Computed values

When rhombohedral BiFeO3 (+5.4% shear strain between [1-100] and [11-20]) is calculated with LMBJ, the total magnetic moment per atom is 0.00 μ_B/atom. In the lab, BiFeO3 (perovskite) shows a saturation moment per atom of 0.01 μB (in a saturating field, 5 K, weak ferromagnetism of canted antiferromagnet, epitaxial film, SQUID magnetometry).
When Rb2Ag2HfSe4 (space group C222) is calculated with GW (G0W0@HSE06), the calculated VBM–CBM gap is 3.00 eV.
When CrTe (space group I-4m2) is calculated with hybrid DFT (HSE06) (remark: not the ground state; doubtful), the calculated VBM–CBM gap is 0.35 eV. In experiments on CrTe (B8_1 (NiAs type), P63/mmc), the band gap is 0 eV (metallic, no gap).
When ZrB12 (space group Fm-3m) is calculated with PET-OMat-S (machine-learned potential), the volume is 7.8 Å³/atom. Experimentally, it has a volume of 7.81 Å³/atom (140 K, diffraction).
We ran DFT (PBEsol) on Sr2Ag4Si3 (space group I-4m2) (remark: doubtful) and found that its density of states within about 0.2 eV of the Fermi energy is 0.318 states/eV per atom.
We ran PET-OMAD-S (machine-learned potential) on InBi (space group P4/mmm) (at 1 GPa) and found that its volume is 27.8 Å³/atom. When InBi (P4/nmm) at ambient pressure is measured, the volume is 29.88 Å³/atom (diffraction).
When Ca3Fe2O5Cl2 (space group I4/mmm) is calculated with mBEEF, the total magnetic moment per atom is 0.79 μ_B/atom.
We ran DFT (PBEsol) on IrSi2 (space group Fm-3m) and found that its c44 is 35.59 GPa, its Hill-averaged Poisson ratio is 0.440, its longitudinal sound speed in the polycrystalline material is 5.034 km s⁻¹, its speed of sound (shear waves, polycrystal) is 1.643 km s⁻¹ and its θD^el is 224.5 K.
When AgInS2 (space group Pna21) is calculated with RS-DDH, the strong optical absorption onset E_onset at 10 μm⁻¹ is 2.935 eV, the RI at 193 nm is 2.465 and the imaginary part of the refractive index at 193 nm is 1.522. Measurements on AgInS2 (chalcopyrite, I-42d) find a refractive index of 2.5.
We ran mBEEF on AuSi4Sb2 (space group C2/m) and found that its density of states within about 0.2 eV of the Fermi energy is 0.298 states/eV per atom.
We ran DFT (PBEsol) on CaPdCuGa2 (space group I-4m2) (at 5 GPa) and found that its volume is 16.9 Å³/atom.
We ran SevenNet-l3i5 (machine-learned potential) on Ti4CoCu3 (space group I4mm) (+0.8% biaxial strain in the (001) plane) and found that its strain energy Es is 0.880 meV/atom and its ⟨σ∥⟩ (tension positive) is 1.261 GPa.